DFT results

AgLi2Cl3 in Immm, no. 71 | r²SCAN+SOC | electron effective mass: 0.46 m_e
TlAg2CsCl4 in P2/m, no. 10 | DFT (PBEsol) | electron effective mass: 0.51 m_e
NiZnNbMg in F-43m, no. 216 | SevenNet-l3i5 (machine-learned potential) | volume: 15.4 Å³/atom
MoTa4 in R-3m, no. 166, under uniaxial strain of +0.75% in the [11-20] direction | EAM (force field) (remark: without LO-TO splitting) | highest zone-center phonon: 186 cm-1
PdNa3 in I4/mmm, no. 139 | RPA@PBEsol (remark: doubtful: it includes the strain energy of another functional's geometry) | formation energy: 0.01 eV/atom
Mo2IrAl9 in P312 | MS-PBEl | density of states within about 0.4 eV of the Fermi level: 0.320 states/eV per atom
KScTe2 in R-3m | r²SCAN+D3(BJ)-ATM | static dielectric constant: 13.8
Ti3B4 in Immm, no. 71 | DFT (PBEsol) | volume: 9.5 Å³/atom
Sc3S4 in C2/m, no. 12 | WC | density of states within about 0.4 eV of the Fermi level: 0.308 states/eV per atom
Sc2GeN in P63/mmc, no. 194 | DFT (PBEsol) | lattice constant a: 3.201 Å | lattice constant c: 13.51 Å | density: 4.892 g/cm³ | mean distance to the nearest neighbour: 2.368 Å
Al3Ga2N3P2 in R3m, no. 160, at 2.5 GPa | r²SCAN+SOC | volume: 14.0 Å³/atom
CuYOS in P4/nmm, no. 129, at 5 GPa | DFT (PBEsol) | lowest optical phonon at the zone centre (negative if imaginary): 74.58 cm⁻¹ | mean electronic relative permittivity: 7.502 | long-wavelength refractive index (mean over directions): 2.739 | birefringence (extraordinary less ordinary index): -0.230
IrCsS2 in P63/mmc, no. 194 | rSCAN | formation energy: -0.81 eV/atom
SnLi2MgTe4 in I-4, no. 82, at 3 GPa | DFT (PBEsol) | lowest optical phonon at the zone centre (negative if imaginary): 18.53 cm⁻¹
ZrZnGa in C2/m, on the lattice of ZrAuGa | DFT (PBEsol) | calculated band gap: 0.00 eV
HgMgLi2F6 in R3, no. 146, under uniaxial strain of +1% in the [0001] direction | DFT (PBEsol) | static dielectric constant: 9.6
Hg2Cd3Se5 in R3m, no. 160, -0.5% (10-10) biaxial strain | PBEsol+D3(BJ) | volume: 28.2 Å³/atom
SrNb2Au2 in I4/mmm | vdW-DF3-opt2 | formation energy: -0.08 eV/atom
Na2GeBr4 in Cmmm, no. 65 | MACE-MPA-0 (machine-learned potential) | bulk modulus: 15 GPa
BiInS3 in Cmc21, no. 36 | DD-r²SCANH+SOC | calculated smallest direct gap: 2.213 eV [observed: BiInS3 (Pnma): band gap 1.3 eV (film, 500 nm, optical absorption)]
Hg2AsI2 in P-1, no. 2, at 6 GPa | HSE06+D3(BJ) | calculated smallest direct gap: 1.897 eV
AlBrI2 in Cm, no. 8 | rVV10 | formation energy: -1.12 eV/atom
PdKRb2F6 in I4/m, no. 87 | DFT-LDA (remark: doubtful: it includes the strain energy of another functional's geometry) | formation energy: -2.38 eV/atom
LaPt4Ag in P-6m2 | SG4 | volume: 18.5 Å³/atom